Simulation summary

At the PET-OMAD-S (machine-learned potential) level, MgBe3O4 (magnesium beryllium oxide) in Cm, No. 8 shows a volume of 8.1 Å³ per atom.

At the GGA-PBEsol level, Na2ZrSe3 (sodium zirconium selenide) in C2/m, No. 12 shows a static dielectric constant of 22.3.

At the rigid-ion Morse (force field) level, titanium orthosilicate in Pnc2, No. 30 (remark: doubtful: it relaxed to a cell whose proportions differ from the given one's by over 8%) shows a volume of 9.8 Å³ per atom.

According to AM05, the Hf-Pt-Pd-Cu compound HfPtPdCu in I-4m2, No. 119 has a calculated band gap of 0.00 eV.

According to r²SCAN+SOC, Ge3TaC in Pm-3m, No. 221 has a volume of 15.2 Å³ per atom.

According to r²SCAN, vanadium monoxide in R-3m, No. 166 has a lowest optical phonon at the zone centre (negative if imaginary) of 310.4 cm⁻¹.

According to DFT-LDA, InGeO3 in P-31m, No. 162 has a volume of 14.2 Å³ per atom.

At the DFT-LDA level, Bi2STeSe in P2/m, No. 10 (remark: without LO-TO splitting) shows a highest zone-center phonon of 207 cm⁻¹.

According to r²SCAN+D3(BJ)-ATM, CaNaAt3 in P6_3/mmc, No. 194 has a calculated smallest direct gap of 2.205 eV.

According to HSE, zinc sulphide in R3m, No. 160 (+1.5% (0001) biaxial strain) has a volume of 20.4 Å³ per atom. In experiments on unstrained ZnS (8-layer polytype, P63mc), the volume is 19.71 Å³/atom (diffraction).

At the r²SCAN level, Ca2OTe in I-42d shows a calculated band gap of 2.94 eV.

According to PET-OMat-S (machine-learned potential), the Hf-Sc-Ru-Ga compound Hf5ScRu4Ga2 in I4/mmm, No. 139 has a formation energy of -0.61 eV per atom.